Computed values

Compound, Symmetry, Case, Functional, Remark, Result, experiment
YRhPdIn, F-43m, -, LDA, -, formation enthalpy -0.8 eV/atom, -
B27 FeB, -, -, HSE, -, total magnetic moment per atom 1.4 μB per atom, "saturation moment per atom = 0.55 μB (beta-FeB type, 4 K, magnetometry)"
Ni3Si, Pm-3m, +2.25% shear strain between [110] and [001], r2SCAN+rVV10, -, D(E) averaged from about 0.2 eV below to about 0.2 eV above E_F 0.540 states/eV per atom; Fermi velocity averaged over the Fermi surface 1.597 10⁵ m/s; total energy per atom referenced to zero strain 2.519 meV atom⁻¹; shear component of the stress tensor 3.483 GPa, -
Mo4ZrN4, I4/m, -, PBEsol+DMFT, -, maximum PM-phase persistent d-shell moment 0.115 Bohr magnetons; maximum equal-time d-shell moment 1.693 Bohr magnetons; mass enhancement factor 1.151, -
K2GeBr4, C2/m, "+1% (001) biaxial strain, out-of-plane dimension fixed", LDA, -, calculated minimum direct band gap 2.416 eV, -
NiSi2, Pnnm, -, HSE, -, formation enthalpy -0.2 eV/atom, "NiSi2 (Fm-3m): formation enthalpy = -94.2 kJ/mol, or -0.325 eV/atom (298 K)"
Zr3NiN, Cmcm, -, AM05, -, D(E) averaged from about 0.4 eV below to about 0.4 eV above E_F 0.624 states/eV per atom, -
Cs4TlCl5, I4, "+2.4% uniaxial strain along [100], other dimensions held", HSE, -, calculated energy band gap 5.3 eV, -
Cd3ZnTe4, P3m1, -, HSE, -, calculated minimum direct band gap 1.564 eV, -
In2GaAlSb4, Amm2, -, HISS, -, electron effective mass 0.07 m0, -
Cd5MgS4Se2, Pmm2, -, GGA-PBEsol, -, calculated energy band gap 1.1 eV, -
CsRbPb2I6, Pmn21, -, PBEsol+D3, -, hole effective mass (harmonic mean over directions) 0.772 m0, -
AlBP2, P3m1, -, HSE, -, calculated energy band gap 1.2 eV, -
Pb3SSeTe, P3m1, -, B1WC, -, calculated minimum direct band gap 1.664 eV, -
ordered Mg0.5Hg0.5Te, Pmn21, -, TPSS, -, calculated energy band gap 0.5 eV, -
Nb4V2Cu3Au, Amm2, -, GGA-PBEsol, doubtful: it relaxed to a cell whose proportions differ from the given one's by over 8%, volume 15 A^3/atom, -
Ca4Pd4LiZn, C2/m, -, r²SCAN, -, lowest ω_opt(Γ) (< 0 if imaginary) 77.90 cm⁻¹, -
Be2RuH6, Fm-3m, -, PBEsol+DMFT, -, maximum PM-phase persistent d-shell moment 0.020 Bohr magnetons; maximum equal-time d-shell moment 1.254 Bohr magnetons, -
BaYBS4, C2/m, -, r²SCAN, -, average distance from the Y site to its 3 nearest neighbors 2.768 Å, -
Rb2Mg2PAs, P4mm, -, GGA-PBEsol, -, volume 27 A^3/atom, -
Ti3Pd, Pm-3n, -, MS2, -, calculated energy band gap 0.0 eV, -
Ca2PtAuP2, P-6m2, -, PBEsol+SOC, doubtful: it includes the strain energy of another functional's geometry, formation enthalpy -1.0 eV/atom, -
Cu4BP, P4/mmm, -, GGA-PBEsol, -, formation enthalpy 0.1 eV/atom, -
NaC2O2, C2/m, -, r²SCAN, doubtful, hole effective mass (harmonic mean over directions) 2.950 m0, -